DFT results

Calculations on Hg_{Zn}[0] (site 4 of 4) in HgZn2SeTe2 in P3m1 (36-atom cell, from the pure elements) with optPBE-vdW (remark: doubtful: it includes the strain energy of another functional's geometry) yield an E_form of 1.12 eV. Calculations on FeAl6Ge2 (10-10) in P-62m (17.5 Å film) with HSE12 yield an average DOS within approximately ±0.2 eV of the Fermi level of 0.170 states/eV per atom. Calculations on Li_{Ti} in ZrTiTe4 in P2/m (1 in 4) with r²SCAN+rVV10 yield a ΔE_sub of 1.86 eV. Calculations on Sb_{i}[0] in YScSb2 in P-3m1 (36-atom cell) with r2SCAN yield a maximum host-atom displacement of 0.361 Å. With vdW-DF-cx, we obtain for O_{i}[0] in IrRh8 in I4/mmm (27-atom cell, Ir-rich) (remark: doubtful: it includes the strain energy of another functional's geometry) an E_form of 1.55 eV. With MACE-MPA-0 (machine-learned potential), we obtain for V_{Sc}[0] in Sc2IrNi3 in R-3m (24-atom cell, from the pure elements) an E_form of 2.46 eV. Calculations on Ti_{Hg} in cinnabar-type HgO (1 in 12) with HSE06 yield a calculated widest gap in the density of states around E_F of 1.869 eV and a calculated energy separation between the highest filled and lowest empty states of 1.869 eV. As measured, undoped HgO (Pnma) has a band gap of 2.2 eV (at an unstated temperature). With PBEsol, we obtain for Ag_{In} in HfPd2In in P4/mmm (under +1.6% of biaxial strain in the (001) plane (on the ordered crystal's own axes), 10% Ag) an average DOS within approximately ±0.4 eV of the Fermi level of 0.521 states/eV per atom.